Simulation summary

According to PET-MAD-S 1.6+D3(BJ) (machine-learned potential), Ca2In2S5 (space group P-3m1) has a frequency of the lowest Γ-point optical mode (negative values denote imaginary frequencies) of 29.10 cm⁻¹.

According to DFT (PBEsol), CaF2-type NiSi2 (+1% (001) biaxial strain) has a frequency of the lowest Γ-point optical mode (negative values denote imaginary frequencies) of 304.2 cm⁻¹, a phonon contribution to the basal-plane electrical resistivity at 300 K of 10.71 μΩ·cm, a c-axis electron-phonon resistivity at 300 K of 11.35 μΩ·cm, an electron-phonon coupling strength λ of 0.271 and a mean free path of electrons at 300 K of 13.39 nm. As measured, unstrained NiSi2 (Fm-3m) has a resistivity of 50 μΩ cm and a resistivity of 50 μΩ cm (295 K).

According to r2SCAN meta-GGA, K2NaLiSSe (space group Pmm2) (-1% biaxial strain in the (100) plane) has a frequency of the lowest Γ-point optical mode (negative values denote imaginary frequencies) of 80.84 cm⁻¹, a one-third of the trace of the high-frequency dielectric tensor of 3.464 and a n_avg (long-wavelength limit, mean over directions) of 1.861.

According to SevenNet-l3i5 (machine-learned potential), PtNi (space group R-3m) (+0.5% (11-20) biaxial strain) has a frequency of the lowest Γ-point optical mode (negative values denote imaginary frequencies) of 131.3 cm⁻¹.